Computed values

SevenNet-0 (machine-learned potential) gives WMoO<sub>4</sub> (space group Pnc2) (remark: doubtful: it relaxed to a cell whose proportions differ from the given one's by over 8%) a lowest zone-center optical phonon frequency (negative if imaginary) of 90.88 cm-1.

revTPSS gives nickel(II) sulfide (NiS) (space group Fm-3m) a calculated band gap of 0.00 eV. Experimentally, NiS (hexagonal NiAs-type, low-temperature phase, P63/mmc) has a band gap of 0.15 eV (single crystal, optical reflectivity).

DFT-PBE predicts that TiSi3O8 (space group R3m) has an atomic volume of 19.0 Å³ per atom.

r2SCAN+SOC gives Hg<sub>6</sub>SeS<sub>2</sub>Te<sub>3</sub> (space group P31m) a ΔE<sub>f</sub> of -0.21 eV atom⁻¹.

mBJ gives CdBeF<sub>4</sub> (space group Cmmm) an electron effective mass of 0.70 mₑ.

vdW-DF-cx predicts that Ga<sub>3</sub>As<sub>2</sub>Sb (space group P3m1) (remark: doubtful: it includes the strain energy of another functional's geometry) has a ΔE<sub>f</sub> of -0.23 eV atom⁻¹.

DFT-PBE gives a 2D sheet of titanium ditelluride (TiTe<sub>2</sub>) a unit-cell edge length a of 3.750 Å, an average nearest-neighbor distance ⟨d<sub>NN</sub>⟩ of 2.781 Å, a geometric thickness (center to center of the outermost atoms) of 3.491 Å, a distance from tellurium to the closest atom in its first coordination shell of 2.781 Å and a maximum first-shell bond length around tellurium of 2.781 Å.

vdW-DF-cx gives Hf<sub>3</sub>Zn (space group Pmm2) (in the unit cell of Ta<sub>3</sub>Zn) a calculated band gap of 0.00 eV.

DFT-PBE gives antifluorite Na2S (space group Fm-3m) (+1% biaxial strain in the (001) plane) a lowest zone-center optical phonon frequency (negative if imaginary) of 177.6 cm-1, an orientationally averaged electronic relative permittivity ε<sub>r</sub>,∞ of 3.490, a mean long-wavelength refractive index of 1.868 and a birefringence (n<sub>e</sub> − n<sub>o</sub>) of 0.000.

HSE06@PBE predicts that Cd<sub>7</sub>HgSe<sub>8</sub> (space group P3m1) has a calculated band gap of 0.98 eV.

PET-MAD-S 1.6+D3(BJ) (machine-learned potential) predicts that Zr3N4 (space group Fd-3m) has an atomic volume of 13.4 Å³ per atom. In the lab, Zr3N4 (I-43d) shows a volume of 10.94 Å³/atom (diffraction).

DFT-PBEsol predicts that Ba<sub>2</sub>SnTe<sub>4</sub> (space group I4/mmm) has a mass per unit volume of 5.496 g cm⁻³, an average nearest-neighbor distance ⟨d<sub>NN</sub>⟩ of 3.002 Å, a unit-cell edge length a of 5.641 Å, a c of 17.16 Å and a mean distance d<sub>avg</sub> of the 6 nearest atoms from the Sn site of 2.862 Å.

PBE+D3(BJ) predicts that Cd<sub>2</sub>SSe (space group P3m1) has a calculated band gap of 0.75 eV.

MACE-MPA-0 (machine-learned potential) gives BaPbO2S (space group P4/mmm) a Hill-averaged shear modulus G<sub>H</sub> of 27.34 GPa, a VRH Young's modulus of 69.09 GPa, a C<sub>11</sub> of 94.15 GPa, a C<sub>12</sub> of 50.34 GPa, a C<sub>13</sub> of 14.67 GPa and a C<sub>33</sub> of 95.10 GPa.

DFT (LDA) gives a 2D sheet of MoSeTe (in-plane ε<sub>xx</sub> = ε<sub>yy</sub> = +0.5%) a calculated band gap of 1.24 eV.

SCAN predicts that LuBiAl2O6 (space group P4/mmm) has a calculated band gap of 3.02 eV.

DFT-PBE gives face-centered cubic palladium a C<sub>44</sub> of 66.90 GPa. In the lab, it shows a C44 of 72 GPa (single crystal).

PET-OMat-S (machine-learned potential) predicts that TiOF2 (space group P4/mmm) has an atomic volume of 14.4 Å³ per atom.

DFT-HSE06 gives wurtzite indium arsenide (space group P6<sub>3</sub>mc) ((0001) in-plane biaxial strain of +1%) a calculated band gap of 0.20 eV. As measured, InAs (wurtzite, P63mc) has a band gap of 0.48 eV (nanostructure, 10 K, polarized photocurrent spectroscopy).

DFT-HSE06 gives CsRbZrF<sub>6</sub> (space group P3m1) a calculated band gap of 9.24 eV.

DFT-PBE predicts that ZrTaCN (space group R3m) has a unit-cell edge length a of 3.210 Å, a c of 15.81 Å, a mass per unit volume of 10.53 g cm⁻³ and an average nearest-neighbor distance ⟨d<sub>NN</sub>⟩ of 2.242 Å.

EAM (force field) predicts that FeCoPtNi (space group Pmmm) (+4.5% [010]/[100] shear strain) has an E<sub>strained</sub> − E<sub>unstrained</sub> of 6.886 meV per atom and a τ<sub>shear</sub> of 4.213 GPa.

PET-OMat-S (machine-learned potential) predicts that HfTiO4 (space group Pmmm) (+4.5% shear strain between [001] and [100]) has an E<sub>strained</sub> − E<sub>unstrained</sub> of 7.529 meV per atom and a τ<sub>shear</sub> of 4.532 GPa.

PBEsol+D3(BJ) predicts that H<sub>2</sub>ZnSO<sub>5</sub> (space group P-1) ((100) in-plane biaxial strain of -2.4%) has a calculated smallest valence-to-conduction band gap at the same k-point of 4.832 eV.